| crystal | symmetry | experimental value | functional | cell volume per atom [Å³/atom] |
|---|---|---|---|---|
| FeScAlVN4 | Pc | - | DFT-r2SCAN | 11.0 |
| Eu(SH)Br | P63mc | - | r2SCAN+rVV10 | 25.8 |
| TaV2In | Cmmm | - | DFT-r2SCAN | 16.9 |
| Ru2VO5 | Pmn21 | - | r2SCAN+U | 10.5 |
| Mg3Ti4O8 | Immm | - | r2SCAN+U | 10.2 |
| Be4Ni3Al5O16 | P1 | - | DFT-HSE06 | 8.2 |
| LaCu3O6 | P21/c | - | DFT-r2SCAN | 12.1 |
| Ca3MnAsF5 | P-3m1 | - | r2SCAN+U | 16.1 |
| Ta4Ni7Ir7Se2 | Immm | - | r2SCAN+rVV10 | 14.6 |
| iron orthovanadate (FeVO4) | I-4 | FeVO4 (Cmcm): volume = 11.86 Å³/atom (diffraction) | r2SCAN+U | 21.8 |
| ZnNiZrO5 | Pbam | - | r2SCAN+U | 10.1 |
| Th2PON | P3m1 | - | r2SCAN+rVV10 | 19.2 |
| LuTaRu4Sn2 | I41/amd | - | DFT-r2SCAN | 16.4 |
| Y4AgGa3 | Imma | - | DFT-r2SCAN | 24.2 |
| TiO(SO3) | P212121 | - | r2SCAN+U+rVV10 | 12.4 |
| Mo2CoAs3 | P-6m2 | - | r2SCAN+rVV10 | 15.2 |